Computed values

Compound & Space group & System & Theory & Remark & Theoretical band gap [eV] & expt. \\
\hline
ordered GaTe0.5Se0.5 & C2/m, No. 12 & 2D sheet, 3L & HSE12 & - & 1.81 & GaTe0.5Se0.5 (alloy, monoclinic, C2/m): band gap = 1.8 eV (nanostructure, photoluminescence) \\
Rh4CoNi5(1 1 0) slab & C2/m, No. 12 & film 10.5 angstroms in thickness & DFT-HSE06 & - & 0.00 & - \\
Co3PdNi2 & P-6m2, No. 187 & - & DFT-HSE06 & - & 0.00 & - \\
AlSb & P42/mnm & - & TASK & - & 1.78 & AlSb (phase not stated): band gap = 1.6 eV (indirect, conduction minimum near X) \\
SrMg2F6 & P-31m & (11-20) surface, 10.5 Å film & HSE12 & - & 8.79 & - \\
ScSb3Se4Te2 & Pm, No. 6 & - & rev-vdW-DF2 & - & 0.55 & - \\
Ag3Al7 & C2/m & - & DFT-HSE06 & - & 0.00 & - \\
Cu2GaAlTe4 & Fmm2 & - & DFT-HSE06 & - & 1.09 & Cu2GaAlTe4 (alloy, I-42d): band gap = 1.45 eV (nanostructure) \\
NiBi(1 0 0) slab & Cmcm, No. 63 & film 5.5 angstroms in thickness & DFT-HSE06 & - & 0.00 & bulk NiBi (B8_1, P63/mmc): band gap = 0 eV (a metal, no gap) \\
Cd5S3SeTe(0 1 0) slab & Imm2, No. 44 & film 6.4 angstroms in thickness & DFT-PBEsol & - & 1.10 & - \\
TlSe-type InGaTe2 & I4/mcm & - & HISS & - & 0.30 & - \\
Fe3CoNi & R3m, No. 160 & - & DFT-PBEsol & not the ground state & 0.00 & - \\
La6GeTe5 & C2/m & (010) surface, 6.7 Å film & DFT-PBEsol & - & 0.00 & - \\
YNiAlGa & Cmc21, No. 36 & - & HISS & - & 0.00 & - \\
BaPd2Ga(10-10) slab & R-3m, No. 166 & film 7.6 angstroms in thickness & DFT-HSE06 & - & 0.00 & - \\
Li2TlMnBr6(1 0 0) slab & P-1, No. 2 & film 5.2 angstroms in thickness & HSEsol & doubtful: the cells may differ in a second way, such as a distortion that only some of them made, so their differences needn't come from the stated change & 0.70 & - \\